DFT results

Ta2O5 [Cmmm], -3% biaxial strain in the (001) plane | GGA-PBE | lattice constant a: 3.755 Å | lattice constant b: 12.75 Å | lattice constant c: 3.904 Å | density: 7.849 g/cm³ | mean distance to the nearest neighbour: 1.911 Å | shortest distance from O to its first shell of neighbours: 1.862 Å; vs lab value: unstrained Ta2O5 (β, orthorhombic): density = 8.18 g/cm³
GeSi₃ [P3m1, trigonal], (101̄0) in-plane biaxial strain of +1% | LDA | lowest optical phonon at the zone centre (negative if imaginary): 89.10 cm⁻¹
B2 NiAl, -0.8% [001] uniaxial strain | r²SCAN | volume: 11.7 Å³/atom; vs lab value: unstrained NiAl (Pm-3m): volume = 11.96 Å³/atom (diffraction)
MgHgS₂ [P4̄m2, tetragonal], -3.6% equibiaxial strain in (001), other strain components zero | PET-MAD-S 1.6 (machine-learned potential) | energy relative to the unstrained cell: 26.04 meV/atom | mean in-plane stress, positive in tension: -5.139 GPa
HgAl₃ [P6̄m2, hexagonal] | r²SCAN (remark: doubtful) | mean Fermi velocity: 11.40 10⁵ m/s
Na4VCr3O8 [C2/m] | PBE+U | largest spin moment on one atom: 2.940 μB
phenacite-type Ge₃N₄, uniaxial [11̄00] strain of -2.25%, laterally clamped | PET-OMat-S+D3(BJ) (machine-learned potential) | energy relative to the unstrained cell: 5.750 meV/atom | uniaxial stress, positive in tension: -6.546 GPa
NiBr₂, 2D form, εyy = +2%, other strain components zero, y in-plane and ⊥ shortest lattice vector | GGA-PBEsol | ionization energy: 5.81 eV
InAlAsSb [Pmm2] | GGA-PBE (remark: doubtful: it includes the strain energy of another functional's geometry) | energy of formation: -0.21 eV/atom
α-V2O5 [Pmmn], +1% biaxial strain in the (100) plane | GGA-PBE | mean electron mass: 3.16 m_e
Li₂GaAlO₄ [C222₁, orthorhombic], (001) in-plane biaxial strain of +1% | GGA-PBE | hole mass (harmonic mean over directions): 2.829 m_e | energy relative to the unstrained cell: 0.837 meV/atom | mean in-plane stress, positive in tension: 1.451 GPa
PbO₂, 2D form | GGA-PBE | mean in-plane Young's modulus of the sheet: 72.91 N/m